First-principles data

B18 F2 Li7 V8 (space group P-3m1)
functional: r²SCAN
volume: 9 Å³/atom

Ga1 Li1 N2 Sr1 (space group P21/c)
functional: r²SCAN
volume: 13 Å³/atom
measured: Ga1 Li1 N2 Sr1 (C2/m): volume = 13.00 Å³/atom (diffraction)

Li1 Mn1 O6 Ta2 (space group R3)
functional: r²SCAN
volume: 11 Å³/atom

perovskite ThTaN3
functional: r²SCAN
volume: 13 Å³/atom

Ge1 K1 Li1 P4 Zn1 (space group I-4)
functional: r2SCAN+rVV10
volume: 23 Å³/atom

Pt8 S1 Si3 (space group P4/nmm)
functional: r²SCAN
volume: 17 Å³/atom

In1 Sb1 Te1 Zn1 (space group Pmn21)
functional: r2SCAN+rVV10
volume: 31 Å³/atom

Cu8 Ga1 La7 O16 (space group P-1)
functional: r2SCANh
volume: 17 Å³/atom

Al1 In1 O3 (space group Pnma)
functional: r²SCAN
volume: 12 Å³/atom

Al1 Fe2 Ge1 (space group Fm-3m)
functional: r²SCAN
volume: 12 Å³/atom

O9 Si4 Sr1 (space group Ama2)
functional: r²SCAN
volume: 14 Å³/atom

ordered Mg0.75Zn0.25Sc2Se4 (space group P-4m2)
functional: r²SCAN
volume: 25 Å³/atom

Ac2NPo (space group P4/nmm)
functional: r²SCAN
volume: 31 Å³/atom

ordered Zn2Ga0.5Al2.5S6 (space group P1)
functional: HSE06
volume: 22 Å³/atom

K1 Ru2 S2 (space group I4/mmm)
functional: r²SCAN
volume: 19 Å³/atom

Sb4 Sc5 Se1 (space group Immm)
functional: r²SCAN
volume: 24 Å³/atom